Na2InSbBr6 in R3; PBEsol; mean electronic relative permittivity 4.957; long-wavelength refractive index (mean over directions) 2.226
C₃HfTa₂V in No. 160; BEEF-vdW; volume 12 Å³/atom
Nb₂ReZn in No. 123; r²SCAN; density of states within about 0.2 eV of the Fermi level 0.636 states/eV per atom; mean Fermi velocity 3.899 10⁵ m/s
TaV₂W₃ in No. 38; WC; calculated band gap 0.0 eV
Mn₃MoRu₂ in No. 123; PET-OMat-S (machine-learned potential) (remark: without LO-TO splitting); highest zone-center phonon 261 cm-1
HgS₂Zn in No. 122; r²SCAN; volume 22 Å³/atom
RhSc₃Zn₂ in No. 123; r²SCAN; formation energy -0.6 eV/atom
HgTe₂Zn in No. 156; r²SCAN (remark: doubtful); lattice thermal conductivity along the c axis at 300 K 1.427 W/(m K)
CuCdAlS3 in Cm; r2SCAN-L (remark: doubtful: it includes the strain energy of another functional's geometry); formation energy -0.9 eV/atom
MgSSe₅Zn₅ in No. 6; MACE-MPA-0+D3(BJ) (machine-learned potential); formation energy -0.8 eV/atom
Br₃ClI₈ in No. 1; optB86b-vdW (remark: doubtful: it includes the strain energy of another functional's geometry); formation energy -0.5 eV/atom
HSY in No. 194, with the lattice vectors of YSeH; DD-RSH-CAM; calculated smallest direct gap 3.265 eV
ScVO4 in P2/c; PET-OMat-S (machine-learned potential); volume 11 Å³/atom [experiment: ScVO4 (I41/amd): volume = 11.72 Å³/atom (diffraction)]
As₂GaIn₂Sb in No. 164, strained +2.25% in shear between [0001] and [1-100]; PBEsol+D3; density of states within about 0.2 eV of the Fermi level 0.480 states/eV per atom
AgLa₂Ru in No. 11; r²SCAN; volume 27 Å³/atom
H₄In₃S₄Tl in No. 1; HISS; calculated smallest direct gap 2.497 eV
CsRbPdCl4 in Pmmm; HSE06; calculated smallest direct gap 3.369 eV
AlMo₂Ru₃ in No. 65; r²SCAN; formation energy -0.2 eV/atom
Ag₂SiSn in No. 123; r²SCAN; density 7.860 g/cm³; mean distance to the nearest neighbour 2.966 Å; lattice constant a 4.194 Å; lattice constant c 4.354 Å; mean distance from the Si site to its 12 nearest neighbours 3.004 Å
Cu₂YZn₃ in No. 191; BLYP; formation energy -0.4 eV/atom
AuBS₂ in No. 122; rev-vdW-DF2; volume 16 Å³/atom
MoSSe₃V in No. 156, with the lattice vectors of NbMoSSe₃; rVV10 (remark: without LO-TO splitting); highest zone-center phonon 392 cm-1
OSiSr₃ in No. 74; OFR2; hole mass (harmonic mean over directions) 0.129 m_e
Ru₂VZn in No. 123; MACE-MPA-0 (machine-learned potential) (remark: without LO-TO splitting); highest zone-center phonon 251 cm-1
I₄K₂Te in No. 139; PBEsol; formation energy -1.0 eV/atom
Ta2NbV3C3 in P3m1; r²SCAN (remark: doubtful: the average over energy may be far from the value at the Fermi level itself, and can even change the other way); density of states within about 0.2 eV of the Fermi level 0.346 states/eV per atom
SrCa2In3Bi6 in C2/m; r²SCAN; formation energy -0.5 eV/atom
AgTeTl in No. 187; PBEsol; elastic Debye temperature 129.5 K
InAlPAs in P3m1, at 1 GPa; LDA; calculated smallest direct gap 1.079 eV
Cu₆TaVZn₄ in No. 139, 20 GPa; PBEsol; lowest optical phonon at the zone centre (negative if imaginary) 103.0 cm⁻¹
GeZn in No. 12; MS0; density of states within about 0.2 eV of the Fermi level 0.208 states/eV per atom; mean Fermi velocity 9.897 10⁵ m/s
D03 Mg3Y in Fm-3m; PBEsol; density 2.815 g/cm³; mean distance to the nearest neighbour 3.141 Å; lattice constant a 7.255 Å; mean distance from the Y site to its 8 nearest neighbours 3.141 Å